We ran DFT (PBEsol) on Va_Al× (next to 1 Ag, 6 Al, 1 Co and 3 Cu) in trigonal CoAgCu₂Al₆ (P3m1) (30-atom host supercell) and found that its electronic DOS in a window of about ±0.4 eV centered on the Fermi energy is 0.266 states/eV per atom.
We ran SCAN on Oᵢ× in orthorhombic RuAl₂ (Fddd) (24-atom host supercell) and found that its calculated widest gap in the density of states around EF is 0.379 eV and its calculated electronic gap between occupied and empty levels is 0.379 eV. Experiment gives undoped RuAl2 (Fddd) a band gap of 0.3 eV (polycrystal, 95% dense, Arrhenius fit of resistivity above 500 K).
We ran DFT (PBE) on a sheet of Pb4SO3 and found that its E_form is -0.8 eV/atom.
We ran PBE+D3(BJ) on a sheet of hexagonal WSTe (P6₃mc) (3-layer) and found that its energy of cleavage is 0.9 J m⁻².
When HfPtS2Te2 (Pm) is calculated with RPBE, the electronic DOS in a window of about ±0.2 eV centered on the Fermi energy is 0.182 states/eV per atom.
We ran SevenNet-0 (machine-learned potential) on a (110) slab of tetragonal FeNi₃ZnAl₃ (P4mm) (slab thickness = 10.3 Å) and found that its surface energy per unit area is 1.4 J m⁻².
When a sheet of ordered Zr₀.₇₅Hf₀.₂₅Se₂ is calculated with DFT-LDA (remark: doubtful), the CBM depth below vacuum is 5.1 eV.
When monoclinic Ge₂BiSbTe₂Se₃ (Cm) is calculated with r2SCAN meta-GGA, the calculated Eg is 0.0 eV.
We ran r²SCAN+D3(BJ)-ATM on a sheet of monoclinic Hf₃Zr₂S₉Se (Cm) (2-layer) and found that its ionization energy is 6.5 eV.
We ran PET-MAD-S 1.6 (machine-learned potential) on the (001) surface of Ta2Mo (Fmmm) (6.8 Å film) and found that its surface energy per unit area is 2.7 J m⁻².
When hexagonal beryllium fluoride (BeF₂) (P6₂22) is calculated with HSE06 hybrid DFT, the calculated Eg is 10.4 eV.
We ran DFT (PBE) on the (11-20) surface of Ga2Al3As5 (R3m) (6.1 Å film) and found that its calculated Eg is 0.3 eV.
We ran EAM (force field) on a (100) slab of monoclinic ordered W₀.₆Mo₀.₄ (C2/m) (slab thickness = 13.0 Å) and found that its surface energy per unit area is 3.0 J m⁻².
When orthorhombic HfTiN (Pmn2₁) is calculated with DFT (PBE), the unit-cell parameter a is 3.152 Å, the b lattice parameter is 5.204 Å and the lattice parameter c is 5.124 Å.
When PdSe (P63/mmc) is calculated with r2SCAN meta-GGA, the electronic DOS in a window of about ±0.2 eV centered on the Fermi energy is 0.436 states/eV per atom and the average vF is 4.935 10⁵ m/s.
We ran MACE-MPA-0 (machine-learned potential) on Cd_In (6-fold site) in Ni₃In₂S₂ shandite (on 1 of 8 sublattice sites) and found that its substitution energy is 0.2 eV.
We ran vdW-DF-C09 on CsMgF3 (Pm-3m) and found that its calculated Eg is 6.9 eV.
When monoclinic RuPdGe₂ (P2₁) is calculated with DFT (PBEsol) (remark: doubtful), the electronic DOS in a window of about ±0.2 eV centered on the Fermi energy is 0.173 states/eV per atom.
When inverse perovskite Ca₃SnO is calculated with MACE-MPA-0 (machine-learned potential), the longitudinal sound velocity vl (polycrystalline) is 5.723 km s⁻¹, the transverse sound velocity vt of the polycrystalline aggregate is 3.480 km s⁻¹ and the Debye temperature from elastic wave velocities is 401.9 K.
We ran WC on a (11-20) slab of hexagonal ZrWC₂ (P-6m2) (slab thickness = 4.6 Å) and found that its calculated Eg is 0.0 eV.
When a sheet of monoclinic Bi₃SbS₂TeSe₃ (Cm) (1 ML) is calculated with PET-MAD-S 1.6+D3(BJ) (machine-learned potential), the energy of cleavage is 0.4 J m⁻².
When the (11-20) surface of wurtzite MgSe (P63mc) (8.4 Å film) is calculated with DFT (PBEsol), the CBM depth below vacuum is 3.5 eV.
When a (100) slab of orthorhombic TaWN₂ (Pmn2₁) (slab thickness = 7.6 Å) is calculated with r2SCAN meta-GGA (remark: doubtful: it includes the strain energy of another functional's geometry), the surface energy per unit area is 1.5 J m⁻².
When a sheet of Bi₂InSbS₂Te₄ is calculated with revPBE+D3(BJ) (remark: doubtful), the CBM depth below vacuum is 4.3 eV.